{"compound": "Sr4LiB3N6", "space_group": "No. 229", "method": "r²SCAN with independent particles and HSE06's gap", "high-frequency dielectric constant ε∞ in the independent-particle approximation": 3.91, "Abbe number Vd": 25.7, "polarization-dependent absorption edge shift [eV]": 0.00, "linear absorption coefficient at a wavelength of 589 nm [per μm]": 0.00}
{"compound": "NbRbS2", "space_group": "No. 160", "system": "gap: HSE06, wavelength: 589, thickness: 500", "method": "r²SCAN+rVV10 with independent particles and HSE06's gap", "high-frequency dielectric constant ε∞ in the independent-particle approximation": 10.49}
{"compound": "TiZrSr2O6", "space_group": "No. 123", "method": "r²SCAN with independent particles and HSE06's gap", "high-frequency dielectric constant ε∞ in the independent-particle approximation": 4.32, "Abbe number Vd": 25.2, "polarization-dependent absorption edge shift [eV]": 0.38, "theoretical maximum solar cell efficiency for a film 500 nm thick [%]": 0.1, "linear absorption coefficient at a wavelength of 589 nm [per μm]": 0.00}
{"compound": "TiInO3", "space_group": "No. 162", "method": "r²SCAN with independent particles and G0W0's gap", "high-frequency dielectric constant ε∞ in the independent-particle approximation": 4.20}
{"compound": "GaHgAsS", "space_group": "No. 160", "system": "gap: own, wavelength: 589, thickness: 500", "method": "r²SCAN with independent particles and r²SCAN's gap", "high-frequency dielectric constant ε∞ in the independent-particle approximation": 10.81}
{"compound": "chalcopyrite MgSiP2", "space_group": "I-42d", "method": "an independent-particle absorption spectrum (r²SCAN, shifted to HSE06's gap)", "high-frequency dielectric constant ε∞ in the independent-particle approximation": 7.66, "zero-frequency birefringence at the independent-particle level": 0.024, "static refractive index in the independent-particle approximation": 2.77, "polarization-dependent absorption edge shift [eV]": 0.30, "calculated energy of the absorption threshold above the fundamental gap [eV]": 0.84, "expt.": "electronic permittivity = 7.622 (single crystal, along c, ellipsometry)"}
{"compound": "LiCuCO3", "space_group": "Cmcm", "method": "r²SCAN+rVV10 with independent particles and HSE06's gap", "high-frequency dielectric constant ε∞ in the independent-particle approximation": 3.49, "polarization-dependent absorption edge shift [eV]": 0.88, "theoretical maximum solar cell efficiency for a film 500 nm thick [%]": 0.4, "linear absorption coefficient at a wavelength of 589 nm [per μm]": 0.00}
{"compound": "β-SbO2", "space_group": "No. 15", "method": "r²SCAN with independent particles and HSE06's gap", "high-frequency dielectric constant ε∞ in the independent-particle approximation": 4.56, "Abbe number Vd": 24.2, "polarization-dependent absorption edge shift [eV]": 0.66, "linear absorption coefficient at a wavelength of 589 nm [per μm]": 0.00}